Computed values

We ran HSE06 on ZnCdTe2 (P-4m2) (3:3 superlattice) and found that its theoretical energy band gap is 1.77 eV.

When Sn4Pb2SeTe5 (P3m1) is calculated with r2SCAN, the theoretical energy band gap is 0.33 eV.

We ran SCAN+rVV10 on Sn3Se2I2 (C2/m) and found that its theoretical energy band gap is 0.68 eV.

When PbCdBr2I2 (C2/m) (shear strain of +1.12% between the [010] and [001] directions) is calculated with N12, the theoretical energy band gap is 2.42 eV.

We ran GW (G0W0@r²SCAN) on Ba3PtO4 (I4/mmm) and found that its theoretical energy band gap is 2.83 eV.

We ran HSE06 on Cu3Ag3Al2 (P-62m) and found that its theoretical energy band gap is 0.00 eV.

When TiHfS3Se (P3m1) is calculated with LDA, the theoretical energy band gap is 0.00 eV.

When Sc2AlF9 (P-3m1) (-0.8% biaxial strain in the (0001) plane) is calculated with HSE06, the theoretical energy band gap is 8.96 eV.

We ran GW (G0W0@HSE06) on wurtzite BeO (P63mc) and found that its theoretical energy band gap is 11.22 eV. As measured, BeO (P63mc) has a band gap of 10.6 eV (wurtzite).

We ran HSE06 on InAlSb2 (Cmmm) and found that its theoretical energy band gap is 0.00 eV.

When cassiterite (SnO2) (+1.5% biaxial strain parallel to (100)) is calculated with r2SCAN, the theoretical energy band gap is 1.57 eV. Experiment gives unstrained SnO2 (P42/mnm) a band gap of 3.6 eV (300 K, optical).

We ran r²SCAN+D3(BJ) on Al3GaPAsSb2 (Amm2) and found that its theoretical energy band gap is 0.67 eV.

When BeCuSn2As4 (I-42m) is calculated with HSE06, the theoretical energy band gap is 0.00 eV.

We ran PBEsol on Ta4N3 (I4/mmm) and found that its theoretical energy band gap is 0.00 eV.

We ran HISS on Sc2GaAlN4 (P4mm) and found that its theoretical energy band gap is 1.98 eV.

When Sc3InN4 (Pm-3m) (at 3 GPa) is calculated with evGW@r²SCAN, the theoretical energy band gap is 1.21 eV.